First-principles data

SrBi2O4 (C2/m)
functional: HSE06+D3
cell length a: 19.75 Å
lattice parameter b: 4.312 Å
cell parameter along the c axis: 6.273 Å
calculated density: 7.137 g/cc
avg. NN distance rNN: 2.115 Å
β angle of the conventional unit cell: 97.05 °
expt.: a = 19.301, b = 4.356, c = 6.105 Å (X-ray powder diffraction, on the paper's own axes), density = 7.392 g/cm³ (from XRD lattice parameters)

Mo3Rh (Pm-3n), (110)-plane biaxial strain: +1.5%
functional: PBEsol
mean density of states in a window of roughly ±0.2 eV centred on EF: 1.303 states/eV per atom
strain energy per atom: 8.437 meV per atom
mean biaxial stress (tension positive): 5.999 GPa

Ag3Cu3Sn2 (R3m)
functional: r2SCAN
mean density of states in a window of roughly ±0.2 eV centred on EF: 0.214 states/eV per atom

Pb3ZnS4 (R-3m)
functional: TM
remark: doubtful: it includes the strain energy of another functional's geometry
E_form: -0.54 eV/atom